In₃Na₅O₄ [Cm, No. 8]; DFT (PBEsol); Na-site bond length averaged over the 2 nearest neighbours 2.191 Å
zinc aluminate spinel [Fd3̄m, No. 227], (001) plane strained biaxially by +1.5%; HSE06@PBE; theoretical min. direct gap 5.558 eV
rock-salt titanium monocarbide, (111) plane strained biaxially by +3%; DFT (PBEsol); theoretical band gap 0.0 eV
Hf₃ZrTi₂N₆ [P1̄, No. 2], (001) plane strained biaxially by -1.6%; DFT (r2SCAN); lattice constant a 3.102 Å; unit-cell edge length b 5.358 Å; lattice parameter c 8.396 Å; calculated density 10.31 g cm⁻³; mean NN distance 2.189 Å; minimum first-shell coordination distance d_min of N 2.166 Å
MgTe [Fm-3m]; GW (G0W0@PBE); theoretical min. direct gap 3.056 eV; vs observed: MgTe (F-43m): band gap = 3.5 eV (quoted in the Experimental column of Table 1)
ordered Hf₀.₂₅Zr₀.₇₅O₂ [P4̄m2, No. 115]; DFT (PBEsol); theoretical band gap 4.1 eV
B1 magnesia; PW91; theoretical min. direct gap 4.282 eV; vs observed: band gap = 7.8 eV (direct)
L12 ScPd₃ [Pm3̄m, No. 221]; PET-OMat-S (machine-learned potential); volume 16 Å³/atom; vs observed: volume = 15.63 Å³/atom (diffraction)
Al₄Te₂SeS [P3m1, No. 156]; PBE+D3(BJ); formation energy per atom -0.5 eV atom⁻¹
beta′-AgZn [Pm3̄m, No. 221]; DFT (r2SCAN); lattice constant a 3.142 Å; calculated density 9.275 g cm⁻³; mean NN distance 2.721 Å; minimum first-shell coordination distance d_min of Zn 2.721 Å; longest Zn bond length in the first coordination shell 2.721 Å; vs observed: a = 3.15 Å (β, CsCl type)
Hg₂MgS₂Se [I4̄m2, No. 119]; PET-OMAD-S (machine-learned potential); c44 23.40 GPa; Poisson's ratio νH in the Hill approximation 0.372; longitudinal wave velocity of the polycrystalline aggregate 3.474 km s⁻¹; S-wave velocity of the polycrystalline material 1.569 km s⁻¹; elastic-constant Debye temperature TD 179.2 K
inverse perovskite Ba3PbO [Pm-3m]; revPBE; volume 35 Å³/atom; vs observed: volume = 32.54 Å³/atom (diffraction)